Calculated properties

compound	space group	case	experiment	theory	remark	V/N [A^3/atom]
RhLiS2	No. 166	-	-	PET-OMat-S (machine-learned potential)	-	16.0
SnTlSbBr6	No. 149	-2.4% biaxial strain in the (0001) plane	-	hybrid DFT (HSE06)	-	39.0
C6Al2Cl10N2Se4	No. 2	-	-	r²SCAN+rVV10	-	22.9
ordered InBr1.5I1.5	No. 174	at 3 GPa	-	PBEsol+D3(BJ)	-	28.5
ordered TiS1.5Te0.5	No. 156	at 6 GPa	-	HSE06+D3(BJ)	-	17.7
TeF6	Im-3m	at 6 GPa	-	HSE06+D3	-	14.5
CdNi2Sc	No. 225	-	-	DFT (LDA)	-	14.0
LaCoAs	I41md	-	-	hybrid DFT (HSE06)	doubtful: a missing or small moment may come from starting with too little spin, or none	20.1
SnGe4SiN8	No. 6	-	-	DFT (r2SCAN)	-	12.7
GaCa2AgS4	No. 31	-	-	PET-MAD-S 1.6 (machine-learned potential)	-	25.7
FeMnRb2C6N6	No. 225	-0.5% uniaxial strain along [111]	-	PET-OMat-S (machine-learned potential)	-	15.6
Li3VO4 (trilithium vanadate)	No. 121	-	Li3VO4 (Pmn21): volume 10.65 Å³/atom (diffraction)	r²SCAN-L	-	10.4
Co5CrTi6	No. 65	-	-	DFT-PBEsol	-	12.7
bcc nickel	-	-	Ni (Fm-3m): volume 10.94 Å³/atom (293 K, diffraction)	EAM (force field)	-	11.0
PtTeSe4	C2/m	-	-	rVV10	-	25.7
Ni2Ir2Ru3	No. 166	-	-	MACE-MPA-0 (machine-learned potential)	-	13.4
W	Pm-3n	-	volume 16.42 Å³/atom (diffraction)	AM05	-	15.7
Ga2Pd4Mg3	No. 164	-	-	HSE12	-	15.5
InK2	No. 191	-	-	PET-OMAD-S (machine-learned potential)	-	38.3
B19 PdTi	-	-	PdTi (Pm-3m): volume 16.08 Å³/atom (diffraction)	DFT-PBEsol	-	15.1
Pt7Mn3	No. 12	-3% uniaxial strain along [010]	-	PET-OMat-S (machine-learned potential)	-	15.0
B5AlN4P2	No. 146	-0.5% biaxial strain in the (0001) plane	-	rSCAN	-	8.8
Br	Cmce	at 2 GPa	Br (Cmce) at ambient pressure: volume 32.57 Å³/atom (123 K, diffraction)	rVV10	-	28.2
NiRh5Fe2	No. 139	-	-	DFT-PBEsol	-	12.7